MgHf2O5 (Cmcm, No. 63)
functional: HSE06
computed minimum direct energy gap: 6.450 eV

K2HgBrCl3 (Cm, No. 8)
functional: HSE06
remark: doubtful: it includes the strain energy of another functional's geometry
mixing energy relative to K2HgCl4 and K2HgBr4 in the C2/m structure: 1.107 meV per atom

HfMnRuRh (F-43m, No. 216)
functional: OFR2
average volume per atom: 15.1 A^3/atom

InFeB2O6 (R-3, No. 148), +2% uniaxial strain parallel to [11-20]
functional: MACE-MPA-0 (machine-learned potential)
remark: not the ground state
lowest optical-branch frequency at the BZ center (negative for an imaginary mode): 163.9 1/cm

Ga3AlBAs5 (Imm2, No. 44)
functional: r²SCAN
average volume per atom: 20.9 A^3/atom

Hf3TaC (Pm-3m, No. 221)
functional: HSE06
Hill-averaged Poisson ratio: 0.277
longitudinal wave velocity of the polycrystalline aggregate: 4.570 km s⁻¹
polycrystalline shear wave velocity: 2.540 km s⁻¹
ΘD (elastic): 319.9 K

MgHgGe2As4 (I-4, No. 82)
functional: r²SCAN+D3(BJ)
average electron effective mass: 0.04 m0

Li9Bi2Sb (Immm, No. 71)
functional: PET-OMAD-S (machine-learned potential)
E_form: -0.60 eV atom⁻¹

β-Bi2Ti4O11, +1% uniaxial strain parallel to [010]
functional: r²SCAN
average volume per atom: 12.2 A^3/atom
experiment: unstrained Bi2Ti4O11 (C2/m): volume 12.24 Å³/atom (diffraction)

MgCu2HfTe4 (I-42m, No. 121)
functional: PBEsol
remark: doubtful
mean electronic dielectric constant ε∞: 10.21
direction-averaged n(0): 3.195

ScPtSn (P63mc)
functional: PBEsol
bulk resistivity at room temperature: 44.9 μΩ cm

ZnHOF (R3m), started as Cm
functional: r²SCAN
lowest optical-branch frequency at the BZ center (negative for an imaginary mode): 163.6 1/cm
mean electronic dielectric constant ε∞: 2.576
direction-averaged n(0): 1.605